1. ZrTiSe4 (P2/m), sheet, 1 layer: DFT-LDA cleavage energy 0.27 J/m2
2. wurtzite GaN (P63mc, hexagonal), (10-10) slab, slab thickness = 5.6 Å: DFT (PBE) theoretical band gap E_g 1.80 eV [experiment: bulk GaN (P63mc): band gap = 3.36 eV (300 K, direct)]
3. HfPtS4 (C2/m, monoclinic): PBE+D3(BJ) volume 20.2 Å^3/atom
4. Ge3SSeTe (P3m1), (11-20) surface, 9.9 Å film: HSE06 hybrid DFT theoretical band gap E_g 0.93 eV
5. C2NbSi (P3m1, trigonal), P_C center (site 5 of 6), on 1 of 18 sublattice sites: r2SCAN meta-GGA near-Fermi-level density of states (DOS, window half-width ≈ 0.4 eV) 0.165 states/eV per atom
6. tohdite (Al5HO8): r2SCAN meta-GGA a-axis lattice constant 5.577 Å, unit-cell edge length c 8.762 Å [experiment: a = 5.575, c = 8.761 Å (tohdite, powder)]
7. ordered Hf0.5Zr0.5C (R-3m, rhombohedral): PW91 near-Fermi-level density of states (DOS, window half-width ≈ 0.2 eV) 0.146 states/eV per atom
8. Sb2Se2Te (R-3m, rhombohedral), neutral Se_Te center, pure-element reservoirs, 35-atom supercell: PBE+D3(BJ) E_f -0.27 eV
9. HfTe5 (Cmcm, orthorhombic): rev-vdW-DF2 theoretical HOMO-LUMO gap 0.045 eV
10. NbSSe (R3m, rhombohedral): r2SCAN+rVV10 volume 21.0 Å^3/atom
11. Ga6N5P (P3m1), C substituting for N (site 2 of 5), 1 in 15: r2SCAN meta-GGA energy of substitution 1.78 eV
12. ordered Hf0.25Zr0.75S3, isolated sheet: DFT (PBEsol) EA 4.96 eV
13. rhombohedral FLaO: SevenNet-0 (machine-learned potential) ΔH_f -3.88 eV per atom [experiment: formation enthalpy = -1211 kJ/mol (powder, 298 K, oxide melt drop solution calorimetry)]
14. CHfW (P3m1, trigonal), (11-20) slab, slab thickness = 7.7 Å: r2SCAN meta-GGA average distance from each atom to its closest neighbor 2.108 Å, film thickness measured between the outermost atomic centers 6.322 Å, shortest interatomic distance 2.002 Å
15. ordered Ga0.5Al0.5As (P3m1, trigonal), -0.8% biaxial strain in the (0001) plane: DFT (PBEsol) a-axis lattice constant 3.979 Å, unit-cell edge length c 6.626 Å
16. hcp Cu, (0001) slab, slab thickness = 16.5 Å: MS2 (remark: doubtful: it includes the strain energy of another functional's geometry) surface formation energy 1.67 J/m2 [experiment: Cu (Fm-3m): mean surface energy = 1.65 J/m²]
17. MoSeTe (Pmma, orthorhombic), isolated sheet, 2 monolayers: DFT-LDA hole effective mass m_h* harmonically averaged over directions 3.818 m0
18. InS (I4/mcm, tetragonal): r2SCAN meta-GGA volume 25.6 Å^3/atom [experiment: InS (Pnnm): volume = 23.29 Å³/atom (diffraction)]
19. rocksalt ClCs (Fm-3m, cubic), (001) slab, slab thickness = 13.8 Å: DFT (PBEsol) E_vac − E_VBM 5.82 eV [experiment: ClCs (Pm-3m): ionisation energy = 7.71 eV (photoelectric threshold)]
20. As4Mg4RbSc (P2/m, monoclinic), neutral Sc_i center, calculated in a cell of 30 atoms: HSEsol theoretical largest gap near E_F 0.746 eV, theoretical HOMO-LUMO gap 0.000 eV
21. PbSiSn2 (P21/m, monoclinic), Ga_Pb center, on 1 of 8 sublattice sites: PET-MAD-S 1.6 (machine-learned potential) energy of substitution -0.42 eV
22. PtTe2, isolated sheet: r2SCAN meta-GGA a-axis lattice constant 3.979 Å, distance between the outermost atomic planes 2.799 Å
23. Al5GaP6 (Pm, monoclinic), neutral Al_i center, pure-element reservoirs, 24-atom supercell: PBEsol+D3(BJ) (remark: doubtful: it includes the strain energy of another functional's geometry) E_f 3.03 eV
24. monoclinic O2Zr, (001) slab, slab thickness = 5.3 Å: HSE06 hybrid DFT (remark: doubtful: the cells may differ in a second way, such as a distortion that only some of them made, so their differences needn't come from the stated change) theoretical band gap E_g 5.47 eV [experiment: bulk O2Zr (P21/c): band gap = 5.5 eV]